Benchmark for C16H16N6O8 (C2)

Volume. Calculations give 9.38 Å³/atom with r2SCAN+rVV10. Measurements give 10.09 Å³/atom (295 K, diffraction).